{"compound": "C6H12N2S4", "space_group": "P-1", "method": "r²SCAN+rVV10", "remark": "doubtful: it includes the strain energy of another functional's geometry", "heat of formation [eV per atom]": -0.12}
{"compound": "Al2PAs", "space_group": "R3m", "method": "DSH", "calculated E_gap [eV]": 2.20}
{"compound": "RbCuF6", "space_group": "R-3m", "method": "PET-MAD-S 1.6 (machine-learned potential)", "volume per atom [Å³ per atom]": 15.1}
{"compound": "PdAsSe", "space_group": "P213", "method": "DFT-r2SCAN", "heat of formation [eV per atom]": -0.39}
{"compound": "YbOCl", "space_group": "R-3m", "system": "under uniaxial strain of -3% in the [11-20] direction", "method": "HSE06+D3", "unit cell dimension c [Å]": 28.16, "ρ [g/cm³]": 6.896, "average nearest-neighbor distance [Å]": 2.351, "shortest Cl–neighbor distance in the first coordination shell [Å]": 2.704, "d_max from Cl to its first coordination shell [Å]": 2.759, "average lateral strain [%]": 0.964, "experimental value": "unstrained YbOCl (R-3m): a = 3.723, c = 27.78 Å (powder X-ray diffraction)"}
{"compound": "Ta3CrW2C3", "space_group": "P3m1", "method": "RPA@r²SCAN", "heat of formation [eV per atom]": -0.37}
{"compound": "Rb2CrV4O13", "space_group": "C2", "method": "PBE+U", "net spin moment [μB/atom]": 0.10}
{"compound": "C6H12N2O8", "space_group": "P-1", "method": "HSE06+BSE", "binding energy of the first direct exciton [eV]": 4.041, "E_opt (first bright exciton) [eV]": 4.216}
{"compound": "Ti6CSe2", "space_group": "C2/m", "system": "under biaxial strain of -3.6% in the (001) plane, other dimensions fixed", "method": "DFT-r2SCAN", "average nearest-neighbor distance [Å]": 2.279, "shortest Ti–neighbor distance in the first coordination shell [Å]": 2.093, "d_max from Ti to its first coordination shell [Å]": 2.620}
{"compound": "Ni2Se3", "space_group": "R-3", "method": "DFT-PBEsol", "calculated E_gap [eV]": 0.00}
{"compound": "Y4CGa2", "space_group": "I4/mmm", "method": "vdW-DF-cx", "heat of formation [eV per atom]": -0.52}
{"compound": "SnSe2", "space_group": "P63/mmc", "method": "SevenNet-l3i5 (machine-learned potential)", "remark": "doubtful: it includes the strain energy of another functional's geometry", "relative total energy (I4/mcm phase taken as zero) [meV/atom]": 103.0}